Calculations on BaSrZr2O6 (P4/mmm) (-1.5% biaxial strain in the (001) plane) with rigid-ion Morse (force field) yield a volume per atom of 14.2 A^3/atom.
With GGA-PBEsol, we obtain for TiGeC2 (P63mc) a volumetric mass density of 4.832 g/cm3, an average nearest-neighbour interatomic distance of 1.992 Å, a lattice constant a of 3.301 Å, a unit cell dimension c of 10.53 Å and an average distance from the Ge site to its 4 nearest neighbors of 1.994 Å.
Calculations on Nb2CAs MAX phase (P63/mmc) with WC yield a mean density of states in a window of roughly ±0.2 eV centred on EF of 0.349 states/eV per atom.
With PET-OMat-S (machine-learned potential), we obtain for CoCu (R-3m, #166) (remark: without LO-TO splitting) a highest Γ-point phonon frequency of 270 1/cm.
Calculations on PbZn5S6 (P3m1) with GGA-PBEsol yield a volumetric mass density of 4.766 g/cm3, an average nearest-neighbour interatomic distance of 2.358 Å, a lattice constant a of 3.826 Å, a unit cell dimension c of 19.97 Å and an average distance from the Pb site to its 4 nearest neighbors of 2.791 Å.
Calculations on hexagonal LaCl3 (P63/m) (-0.8% biaxial strain in the (0001) plane) with CHGNet 0.3.0 (machine-learned potential) yield a volume per atom of 27.3 A^3/atom.
With GGA-PBE, we obtain for AlSc3O6 (R3, #146) (remark: doubtful) a reciprocal of the direction-averaged inverse hole effective mass of 1.436 m0.
In experiments on PbSnO3 (Fd-3m), the volume is 15.39 Å³/atom (diffraction). With MACE-MPA-0 (machine-learned potential), we obtain for cubic perovskite PbSnO3 (Pm-3m) a volume per atom of 14.0 A^3/atom.